According to HSE06, Sr5Al3F19 [I4/m] has a calculated band gap of 9.30 eV.

According to r²SCAN, LaB5C [P4mm] has a shear modulus of 141 GPa and a Young's modulus of 341 GPa.

At the r²SCAN level, NbV<sub>2</sub>C [No. 63] shows a shear modulus of 153 GPa and a Young's modulus of 383 GPa.

According to G0W0@r²SCAN, ZnAs [Pbca] has a calculated band gap by G0W0 of 0.88 eV. As measured, it has a band gap of 0.9 eV (diffuse reflectance).

According to r²SCAN, Sm<sub>3</sub>WO<sub>7</sub> [No. 20] has a volume of 14.0 Å³/atom.

According to r²SCAN, NbTi₃KO₉ [Pmn2₁, orthorhombic] has a formation energy of -3.12 eV/atom.

According to r²SCAN+rVV10, LuSb₁₅Br₄₈(311̄) [Cm, monoclinic] has a surface energy of 0.17 J/m2.

According to r²SCAN, ZrTaSb [No. 139] has a density of 10.35 g/cm³, an energy above competing phases of 13 meV/atom, a cohesive energy of 5.94 eV/atom and a states at Fermi level of 0.45 per eV per atom.

According to r²SCAN, lanthanum silver oxysulfide [No. 129] has a binding energy of a hydrogen-like donor of 10.3 meV, an orbital radius of a hydrogen-like donor of 27.6 Å and a static permittivity that screens a point charge of 25.4.

At the r²SCAN level, the Hf<sub>3</sub>ZrC<sub>4</sub>(100) surface [No. 221] shows an adsorption energy of CO by r2SCAN of -1.482 eV.

According to r²SCAN+rVV10, kesterite-type copper cadmium tin sulfide has a magnetic moment of 0.00 μB/atom.

At the r²SCAN level, the (010) surface of Cu2ZnSiTeS3 [Cm] (remark: on (010), next to Cu, S and Zn) shows an energy of H2's fragments side by side in r2SCAN of -0.07 eV.

According to r²SCAN, the neutral O vacancy (V<sub>O</sub>) in CuTaO<sub>3</sub> [No. 167] has a change of the net moment by a vacancy of 0.00 μB.

At the r²SCAN level, BaMo3Se3 [P63/m] shows a magnetic moment of 0.00 μB/atom.

At the r²SCAN level, the B19 WIr(001) surface [No. 51] shows a work function of 5.12 eV.

At the the study of adsorption in HSE06 (starting from r²SCAN+rVV10's structures) level, the (010) surface of MgCd2Te3 [Cc] shows an adsorption energy of CO by HSE06 of -0.36 eV.

At the r²SCAN+rVV10 level, the dysprosium(III) selenide(101) surface [No. 62] shows a surface energy of 0.84 J/m2.

At the r²SCAN level, Y12Si5S28 [P1] shows a density of 3.67 g/cm³, an energy above competing phases of 14 meV/atom and a cohesive energy of 5.30 eV/atom. Experiment gives Y6Si2.5S14 (alloy, Dy6Ge2.5S14 type, P63) a density of 3.73 g/cm³ (X-ray density).

At the r²SCAN level, Hf<sub>3</sub>Zr<sub>2</sub>Si<sub>4</sub> [No. 92] shows a volume of 18.0 Å³/atom.

At the r²SCAN level, Ti<sub>4</sub>Zn<sub>3</sub>Ga [No. 47] shows a bulk modulus of 117 GPa.

At the r²SCAN level, Ti<sub>4</sub>SiN<sub>2</sub> [No. 194] shows a magnetic moment of 0.00 μB/atom.

At the r²SCAN+rVV10 level, the Cs<sub>2</sub>Hg<sub>3</sub>Se<sub>4</sub>(001) surface [No. 72] shows a surface energy of 0.34 J/m2.

According to r²SCAN, the He interstitial (He<sub>i</sub>) in Mn<sub>4</sub>Ni<sub>15</sub>Ga [No. 123] has a binding energy of one added He atom of -4.51 eV, a volume that one added He atom takes up of 7.5 Å³ and a change of the cell's net moment with one He atom added of 0.42 μB.

According to r²SCAN, the (150) surface of TaB [Cmcm] has a surface energy of 3.68 J/m2.